Calculated properties

1. CsThAu$_4$ in P6/mmm: r2SCAN meta-GGA V/N 29.2 Å³/atom
2. LaCuSn in P6$_3$/mmc: r2SCAN meta-GGA V/N 25.2 Å³/atom
3. LuCuGa$_3$ in I4mm: r2SCAN meta-GGA V/N 17.1 Å³/atom
4. tetragonal ThUSe2 in P4/mmm: r2SCAN meta-GGA V/N 25.9 Å³/atom
5. Y$_2$Ru$_2$SnC in Immm: r2SCAN meta-GGA V/N 20.2 Å³/atom
6. CsSrPd3Sb3 in C2/m: r2SCAN meta-GGA V/N 27.0 Å³/atom
7. RuSb$_2$Te in P-1: r2SCAN meta-GGA V/N 25.4 Å³/atom
8. MgGaAlO$_4$ in P4$_1$22: r2SCAN meta-GGA V/N 9.6 Å³/atom
9. LiSbO$_3$ (lithium antimonate) in Pnna: r2SCAN meta-GGA V/N 10.8 Å³/atom [experiment: volume 10.78 Å³/atom (diffraction)]
10. Cs$_2$CuHS$_2$ in P2$_1$/m: r2SCAN+rVV10 V/N 31.1 Å³/atom
11. PrPt in Pnma: r2SCAN meta-GGA V/N 24.5 Å³/atom
12. gamma''-NbNi$_3$: r2SCAN+rVV10 V/N 11.9 Å³/atom [experiment: volume 12.14 Å³/atom (diffraction)]
13. ZrO(SO$_4$) (zirconyl sulfate) in C2/c: r2SCAN meta-GGA V/N 13.8 Å³/atom
14. Rb$_2$Ti$_2$O$_5$ (rubidium dititanate) in C2/m: r2SCAN meta-GGA V/N 16.6 Å³/atom
15. CsTaV$_2$O$_8$ in P2$_1$/m: r2SCAN meta-GGA V/N 17.1 Å³/atom
16. half-Heusler TiPtSb: r2SCAN+rVV10 V/N 20.0 Å³/atom